Simulation summary

| formula | symmetry | method | bulk modulus [GPa] | experiment |
|---|---|---|---|---|
| LiBiCl₄ | C2/m | optB88-vdW | 24 | - |
| Sc2Sb2Se3Te3 | Cm | SevenNet-0+D3(BJ) (machine-learned potential) | 39 | - |
| In₄AlP₃Sb₂ | R3m | PET-MAD-S 1.6 (machine-learned potential) | 56 | - |
| CrSi₂ | I4/mmm | DFT-PBEsol | 210 | CrSi2 (P6222): bulk modulus 172 GPa (single crystal) |